[RPA@r2SCAN] trigonal NiRu (P-3m1): ΔE_f = 0.1 eV/atom
[r2SCAN] tetragonal AlTiC2 (P4/mmm), on the lattice of HfAlC2: computed band gap E_g = 0.0 eV
[SevenNet-l3i5 (machine-learned potential)] Zn4SSe2Te (R3m) (remark: doubtful: this method may have relaxed the cell to another structure than the given one): ΔE_f = -0.4 eV/atom
[HSE06] tetragonal BiIn2Pt4Ti4Sb (I-4), +4.5% uniaxial strain along [110], other dimensions held: computed band gap E_g = 1.0 eV
[HSE06] hexagonal Ta3ZnB8 (P6/mmm): lowest q = 0 optical phonon frequency ν_opt (minus sign if imaginary) = -71.21 1/cm
[PET-OMAD-S (machine-learned potential)] triclinic KI2 (P-1): V/N = 46 Å³ per atom
[HSEsol] hexagonal Al3Li2NiY3 (P-62m): computed band gap E_g = 0.0 eV
[LDA] hexagonal PbMgS2 (P63mc): electron band mass = 0.39 m_e
[HSE06] rhombohedral LaRa2SbO6 (R-3), +1.5% uniaxial strain along [11-20], other dimensions held: computed minimum direct band gap = 5.436 eV
[BEEF-vdW] rhombohedral AlKSe2 (R-3m): B_0 = 43 GPa
[PBEsol] CsKPdGe2 (P-6m2), +2% biaxial strain in the (10-10) plane: lowest q = 0 optical phonon frequency ν_opt (minus sign if imaginary) = 21.61 1/cm
[LDA] tetragonal Cd3PbSe4 (I-42m): electron band mass = 0.57 m_e
[PBEsol] tetragonal Al4CuIr5 (P4/mmm): V/N = 13 Å³ per atom
[LDA] tetragonal ZnCu2Br4 (P-42m): V/N = 23 Å³ per atom
[PBEsol] cubic SnBi12O20 (I23): electron band mass = 0.55 m_e
[PET-OMAD-S (machine-learned potential)] orthorhombic AlCaSi (Imma): G_VRH = 41.45 GPa, E_VRH = 102.2 GPa, Poisson's ratio ν_H in the Hill approximation = 0.233, polycrystalline longitudinal elastic wave velocity v_l = 6.557 km/s, shear sound speed (polycrystalline) = 3.868 km/s, Debye temperature from elastic constants = 478.1 K
[HSE06] hexagonal SnNiO2 (P63/mmc) (remark: not the ground state): elastic stiffness constant C13 = 87.41 GPa, elastic stiffness constant C33 = 448.8 GPa, elastic stiffness constant C44 = 58.02 GPa, max. atomic spin moment m_s = 1.730 μB, Poisson's ratio ν_H in the Hill approximation = 0.290, polycrystalline longitudinal elastic wave velocity v_l = 5.952 km/s
[r2SCAN] hawleyite (cadmium sulfide), -1% uniaxial strain along [001]: V/N = 25 Å³ per atom; vs experiment: unstrained CdS (F-43m): volume = 24.81 Å³/atom (diffraction)
[AM05] tetragonal ScAgSe2 (I-42d): ΔE_f = -0.9 eV/atom
[HSE06] tetragonal ZnTi2Zr3 (P4/mmm): computed band gap E_g = 0.0 eV
[WC] hexagonal ZnMgSi (P-62m): ΔE_f = 0.0 eV/atom
[LDA] orthorhombic P3Cl (Cmc21) (remark: without LO-TO splitting): maximum zone-center phonon frequency (no LO-TO splitting) = 470 1/cm
[optPBE-vdW] Ti2VMoN2 (Imm2): ΔE_f = -1.0 eV/atom
[PET-OMat-S (machine-learned potential)] tetragonal ZnBeGe2N4 (I-4): lowest q = 0 optical phonon frequency ν_opt (minus sign if imaginary) = 190.7 1/cm
[PBEsol] orthorhombic Mg2RaTeS2 (Immm): G_VRH = 22.95 GPa, E_VRH = 59.25 GPa, Poisson's ratio ν_H in the Hill approximation = 0.291, polycrystalline longitudinal elastic wave velocity v_l = 3.994 km/s, shear sound speed (polycrystalline) = 2.168 km/s
[LDA] orthorhombic Ag2GeTe2Se (Cmc21) (remark: without LO-TO splitting): maximum zone-center phonon frequency (no LO-TO splitting) = 234 1/cm
[PBEsol] trigonal Be3Cd3S2Se4 (P3m1): elastic stiffness constant C13 = 42.67 GPa, elastic stiffness constant C33 = 151.8 GPa, elastic stiffness constant C44 = 20.75 GPa, Poisson's ratio ν_H in the Hill approximation = 0.327, polycrystalline longitudinal elastic wave velocity v_l = 4.418 km/s, shear sound speed (polycrystalline) = 2.241 km/s
[PBEsol+DMFT] MnIrRhSn (Pmmm) (remark: not the ground state): maximum long-time d-shell magnetic moment in the paramagnetic phase = 3.831 μB, largest instantaneous d-electron local moment = 3.948 μB
[LDA] cubic lead metasilicate (Pm-3m), -4.5% biaxial strain in the (001) plane: V/N = 10 Å³ per atom; vs experiment: unstrained PbSiO3 (P2/c): volume = 14.79 Å³/atom (diffraction)
[optB88-vdW] trigonal PtSnTiS6 (P3m1), +5.4% shear strain between [1-100] and [11-20]: shear stress = 2.863 GPa
[r2SCAN] orthorhombic Sn3Si6C (Imm2), at 1 GPa: unit-cell parameter a = 3.891 Å, unit-cell parameter b = 3.915 Å, length of lattice vector c = 28.26 Å, density = 4.141 g/cm3, mean nearest-neighbour distance = 2.335 Å, minimum first-shell coordination distance d_min of Sn = 2.293 Å
[optB88-vdW] rhombohedral Rh4Pt3Ir (R-3m), at 4.5 GPa: V/N = 15 Å³ per atom